compound  space group  case  method  remark  result  experiment
HfSn3S4Se4  P3m1  neutral Hf-on-Sn antisite (site 1 of 3), 36-atom cell, from the pure elements  HSE06+D3(BJ)  doubtful: it includes the strain energy of another functional's geometry  formation energy -3.1 eV  -
trigonal Cu2Rh  No. 164  (0001) facet, 12.5 Å thick film  HSE06  -  calculated band gap 0.0 eV  -
cubic PtEuGe  No. 198  -  PBEsol  -  a 6.466 angstrom; volumetric mass density 10.31 g cm⁻³; mean NN distance 2.648 angstrom; minimum distance between any two atoms 2.382 angstrom  a = 6.546 Å (diffraction)
Sr2TiO3F2  P4/nmm  (100) surface, 7.5 Å film  HSE12s  doubtful: it includes the strain energy of another functional's geometry  surface energy σ 0.6 J m⁻²  -
cubic NbFeBa2O6  No. 225  neutral niobium vacancy (VNb), simulation box of 40 atoms  MVS  not the ground state  total spin magnetic moment of the cell 15 μ_B; largest atomic spin magnetic moment 3.886 μ_B  -
trigonal ZrIn2F6  No. 164  -  M05-2X  -  calculated largest energy gap near the Fermi level 5.802 eV; calculated energy separation between the highest filled and lowest empty states 5.802 eV  -
rhombohedral ScYLa2  No. 160  (11-20) facet, 3.5 Å thick film  HSE06  doubtful: it includes the strain energy of another functional's geometry  surface energy σ 1.0 J m⁻²  -
monoclinic GaIr2Ti8  No. 12  (110) facet, 8.2 Å thick film  r2SCAN+D3(BJ)+SOC  -  N(E) within ~0.2 eV of EF 1.015 states/eV per atom  -
V3CrFe10  Amm2  -  PBEsol  -  average distance between V and its 8 nearest neighbours 2.468 angstrom  -
monoclinic CdPb3SSe3  No. 8  (010) facet, 4.2 Å thick film  r²SCAN  -  surface energy σ 0.2 J m⁻²  -
orthorhombic CoCr3  No. 63  -  r²SCAN  doubtful  N(E) within ~0.2 eV of EF 0.593 states/eV per atom; near-EF spin polarization 71.99 %; largest atomic spin magnetic moment 2.057 μ_B  -
Al3B3P4As2  Cm  Cd substituting for Al (site 1 of 3), 1 in 6  HSE06  -  calculated energy separation between the highest filled and lowest empty states 0.000 eV  -
trigonal TaTiGe  No. 157  -  AM05  -  N(E) within ~0.4 eV of EF 0.793 states/eV per atom  -
tetragonal Co2Cr2VNb3  No. 107  -  LDA  -  N(E) within ~0.4 eV of EF 1.072 states/eV per atom  -
hexagonal Nb6CN5  No. 187  -  HSEsol  -  N(E) within ~0.4 eV of EF 0.218 states/eV per atom  -
monoclinic Cu2Ag2Ba2Se3S  No. 8  -  BEEF-vdW  -  effective mass of electrons 0.25 m_0  -